First-principles data

Crystal	Space group	Case	Functional	Remark	Cell volume per atom [Å3/atom]	measured
Li₄SSe₃Te₄Y₄	#6	-	PBEsol	-	25	-
ordered Ga₀.₂₅Al₀.₇₅P	#25	(100) biaxial strain, ε = -0.75%	PBEsol	-	20	-
O₃Se	#167	-	r2SCAN	-	10	O3Se (P-421c): volume = 15.32 Å³/atom (diffraction)
body-centered cubic Ge	#229	-	OFR2	-	18	Ge (Fd-3m): volume = 22.64 Å³/atom (298 K, diffraction)
Ba2TlSbO6	P4/mmm	P4/mmm order with 67% unlike pairs	PET-MAD-S 1.6 (machine-learned potential)	-	15	-
cesium rubidium magnesium iodide (CsRbMgI₄)	#65	-	vdW-DF2	-	47	-
Cu8AgAu	P2/m	-	HSE06	-	13	-
strontium copper germanide (SrCu₄Ge₃)	#123	-	r2SCAN	-	17	-
cesium indium chloride (Cs₂InCl₅)	#123	-	LDA	-	32	-
Ta7Mo	P4/mmm	-	EAM (force field)	-	18	-
PbSSe	#127	-	r2SCAN	-	26	-
Ag4CuAuNb2Te8	I-4m2	-	MACE-MPA-0+D3(BJ) (machine-learned potential)	-	29	-
lead titanium oxide (PbTi₃O₇)	#11	-	PBEsol	-	12	-
Cd2HfZrN4	P2/m	-	r2SCAN	-	13	-
As₂B₇InP₆	#156	(0001) biaxial strain, ε = -0.8%	rev-vdW-DF2	-	14	-
intermetallic LaGa₂	#191	uniaxial strain ∥ [11̄00]: -1%	HSE06	-	24	unstrained LaGa2 (P6/mmm): volume = 23.79 Å³/atom (diffraction)
intermetallic TiNb₅NiPt	#25	(100) biaxial strain, ε = +1.5%	HSE06	-	17	-
GaKS₄Si	#82	I4̄ atomic arrangement with 33% mixed pairs	r2SCAN	-	26	-
titanium aluminum oxide (TiAlO₃)	#62	uniaxial strain ∥ [010]: +1.5%	SevenNet-0 (machine-learned potential)	-	9	-
calcium manganese oxide (Ca₂MnO₃)	#71	uniaxial strain ∥ [010]: +2.4%	r2SCAN	-	13	-
intermetallic Cu₅Ir	#65	-	N12	-	12	-
Ge₂MoSi₄W₂	#42	-	SCAN	-	14	-
Cd2ZnTe3	Immm	-	r2SCAN	-	27	-
Se	#136	-	r2SCAN+D3(BJ)	doubtful: the k-mesh, or the interpolation on it, may be too coarse	27	Se (P21/c): volume = 28.47 Å³/atom (173 K, diffraction)